DFT results

tetragonal lanthanum iron aluminum oxide (LaFeAl2O6) (P4/mmm) | MACE-MPA-0 (machine-learned potential) | C44 14.75 GPa
hexagonal tantalum niobium tungsten selenide (TaNbW2Se8) (P-6m2), ε_[11-20] = -1%, uniaxial | PBE+D3(BJ) | DOS near EF (about ±0.4 eV) 0.378 states/eV per atom | strain energy per atom 1.146 meV atom⁻¹ | uniaxial normal stress (compression negative) -1.679 GPa
tetragonal magnesium tin oxide (MgSnO2) (P4mm) | rev-vdW-DF2 | theoretical electronic band gap 1.64 eV
hexagonal Se6 Si1 W6 Zn1 (P-6), P = 6 GPa | DFT (PBE) | theoretical electronic band gap 0.00 eV
cubic Ag2O (Pn-3m) | WC (remark: without LO-TO splitting) | ω_max(Γ) 581 cm⁻¹; vs lab value: highest zone-centre phonon 540 cm⁻¹ (powder, 300 K, far-infrared absorption)
2H-WSSe (P63mc) | rev-vdW-DF2 | lowest zone-centre optic mode frequency (negative when imaginary) 24.90 cm⁻¹
ScTi2V (Pmm2), on the lattice of ScHf2V | r2SCAN meta-GGA (remark: doubtful) | DOS near EF (about ±0.2 eV) 1.027 states/eV per atom | average electron speed at the Fermi level 2.019 10⁵ m/s | spin polarisation near the Fermi level -9.36 % | maximum spin magnetic moment on a single atom 2.477 μ_B
rhombohedral ordered Hg0.5Zn0.5Te (R3m), (0001)-plane biaxial strain: +1% | rev-vdW-DF2 | atomic volume 33.6 Å³ per atom
SrHfZn6Ge3 (P-6), +1.6% biaxial strain in the (0001) plane | DFT (PBE) | DOS near EF (about ±0.4 eV) 0.257 states/eV per atom
rhombohedral vanadium tungsten niobium carbide (V2WNb2C5) (R-3m) | WC | DOS near EF (about ±0.2 eV) 0.515 states/eV per atom
39R-SiC (R3m), ε_[0001] = +2.25%, uniaxial | DFT (PBEsol) | theoretical electronic band gap 1.65 eV; vs lab value: unstrained SiC (6H): band gap 3.02 eV (below 5 K)
tetragonal barium manganese antimonide (BaMnSb2) (I4/mmm), ε_[110] = -1.5%, uniaxial | HSE06 hybrid DFT | net spin moment 0.00 μ_B/atom